Compound	Space group	System	Functional	Remark	Result	lab value
Cu4GaInMnZn	P4/mmm, no. 123	SL with (m, n) = (1, 1)	MACE-MPA-0 (machine-learned potential)	doubtful: it relaxed to a cell whose proportions differ from the given one's by over 8%	G_VRH 27.36 GPa; Young's modulus E in the Hill approximation 75.67 GPa; elastic stiffness coefficient c11 173.2 GPa; elastic stiffness coefficient c12 41.36 GPa; elastic stiffness coefficient c13 106.7 GPa; elastic stiffness coefficient c33 117.2 GPa	-
Ti	P6/mmm	-	DFT (PBEsol)	-	average volume per atom 16.4 Å3/atom	Ti (P63/mmc): volume 17.64 Å³/atom (diffraction)
Al2Pd	Fm-3m, no. 225	-	DFT (PBEsol)	-	E_f -0.61 eV per atom	-
Au2Ti	I4/mmm, no. 139	-	optPBE-vdW	-	DOS within ~0.4 eV of E_F 0.738 states/eV per atom; spin polarisation near the Fermi level 27.83 %; maximum spin magnetic moment on a single atom 0.322 Bohr magnetons	-